DFT results

Calculations on BeGeP2 (space group I-42d) with GGA-PBEsol yield an atomic volume of 17 Å^3/atom. Calculations on Ga5As3Sb2 (space group R3m) (-0.5% biaxial strain in the (0001) plane) with SevenNet-0 (machine-learned potential) yield an atomic volume of 26 Å^3/atom. Calculations on HgPbSSe (space group R3m) (at 1 GPa) with DFT-LDA yield an atomic volume of 23 Å^3/atom. Experimentally, MgS (Fm-3m) has a volume of 17.61 Å³/atom (diffraction). Calculations on rock-salt MgS (space group Fm-3m) with AM05 yield an atomic volume of 17 Å^3/atom.